* TiSiC2 (No. 160), zirconium at the titanium position, under -1% of biaxial strain in the (0001) plane (on the ordered crystal's own axes), 1 in 16: rev-vdW-DF2 theoretical widest gap near the Fermi level 1.194 eV, theoretical gap between filled and empty levels 1.194 eV
* HfSnO4 (No. 65), nitrogen at the oxygen position (next to 2 Hf and 1 Sn), under -0.8% of biaxial strain in the (010) plane ({110} on the underlying tetragonal axes), 6.25% N: DFT-PBE theoretical widest gap near the Fermi level 1.230 eV, theoretical gap between filled and empty levels 0.909 eV
* Cd5STe4 (No. 8), neutral cadmium vacancy defect (site 2 of 5), 30-atom cell: DFT-PBE theoretical widest gap near the Fermi level 0.836 eV, theoretical gap between filled and empty levels 0.000 eV
* SiO2 (P1), neutral O vacancy (site 2 of 8), 24-atom cell: HSE06@PBE theoretical widest gap near the Fermi level 6.354 eV, theoretical gap between filled and empty levels 6.354 eV [measured: undoped SiO2 (phase not stated): band gap = 9.0 eV (300 K)]
* rutile TiO2 (P42/mnm): DFT-HSE06 theoretical widest gap near the Fermi level 3.350 eV, theoretical gap between filled and empty levels 3.350 eV [measured: band gap = 3.05 eV (rutile, crystalline)]
* Sn4S5Se3 (P1): PBEsol+D3 theoretical widest gap near the Fermi level 0.542 eV, theoretical gap between filled and empty levels 0.542 eV [measured: SnS1.25Se0.75 (alloy, P-3m1): optical gap = 1.71 eV (300 K, piezoreflectance)]
* Al2O3 (No. 160): DFT (LDA) theoretical widest gap near the Fermi level 3.918 eV, theoretical gap between filled and empty levels 3.918 eV [measured: Al2O3 (phase not stated): band gap = 8.8 eV (approximate)]
* MgZnO2 (No. 166): SCAN theoretical widest gap near the Fermi level 3.018 eV, theoretical gap between filled and empty levels 3.018 eV [measured: Mg0.5Zn0.5O (alloy): band gap = 4.5 eV (film)]
* MnFeV2O7 (No. 5), neutral oxygen vacancy defect (site 2 of 4), 33-atom cell: DFT-HSE06 theoretical widest gap near the Fermi level 0.757 eV, theoretical gap between filled and empty levels 0.757 eV, net spin moment of the cell 29 μB, largest spin moment on one atom 4.079 μB
* Li4NF (No. 88), neutral nitrogen vacancy defect, 24-atom cell: DFT-r2SCAN theoretical widest gap near the Fermi level 0.684 eV, theoretical gap between filled and empty levels 0.000 eV
* MgCdZn2S4 (No. 156): HSE06@PBE theoretical widest gap near the Fermi level 2.738 eV, theoretical gap between filled and empty levels 2.738 eV
* Cd5S2SeTe2 (No. 8), arsenic at the tellurium position (site 2 of 2), 1 in 6: DFT-HSE06 theoretical widest gap near the Fermi level 0.669 eV, theoretical gap between filled and empty levels 0.000 eV
* Ga4Se3S (No. 156): HSEsol theoretical widest gap near the Fermi level 1.729 eV, theoretical gap between filled and empty levels 1.729 eV
* TiPtSi (No. 216): DFT-HSE06 theoretical widest gap near the Fermi level 1.671 eV, theoretical gap between filled and empty levels 1.671 eV
* Mg2SeTe (No. 31), neutral selenium-on-tellurium antisite, 32-atom cell: DFT-HSE06 theoretical widest gap near the Fermi level 2.819 eV, theoretical gap between filled and empty levels 2.819 eV
* HfZr3O8 (No. 111): HSE06@PBE theoretical widest gap near the Fermi level 6.173 eV, theoretical gap between filled and empty levels 6.173 eV
* WMo2S2Se4, free-standing 2D crystal: revPBE theoretical widest gap near the Fermi level 1.509 eV, theoretical gap between filled and empty levels 1.509 eV
* B-Nb2O5 (No. 15), neutral niobium vacancy defect, 28-atom cell: AM05 theoretical widest gap near the Fermi level 1.731 eV, theoretical gap between filled and empty levels 0.000 eV [measured: undoped Nb2O5 (amorphous): band gap = 3.4 eV]
* cinnabar-type HgSe (No. 152): mBJ theoretical widest gap near the Fermi level 1.002 eV, theoretical gap between filled and empty levels 1.002 eV [measured: HgSe (F-43m): band gap = 0.0 eV (zero-gap material)]
* BAs, carbon at the arsenic position in a sheet, 1 in 16: DFT-PBEsol theoretical widest gap near the Fermi level 0.786 eV, theoretical gap between filled and empty levels 0.000 eV
* ScGa3Al2N6 (No. 156), neutral scandium-on-aluminum antisite (site 2 of 2), 36-atom cell: RPBE theoretical widest gap near the Fermi level 2.818 eV, theoretical gap between filled and empty levels 2.818 eV
* Pb2SnS2Se (P3m1): HSE06@PBE theoretical widest gap near the Fermi level 0.476 eV, theoretical gap between filled and empty levels 0.476 eV
* InBAlAs3 (No. 44), neutral aluminum-on-indium antisite, 30-atom cell: HSE06@PBE theoretical widest gap near the Fermi level 1.018 eV, theoretical gap between filled and empty levels 1.018 eV
* m-HfO2: HSE06@PBE theoretical widest gap near the Fermi level 5.811 eV, theoretical gap between filled and empty levels 5.811 eV [measured: band gap = 5.8 eV (monoclinic)]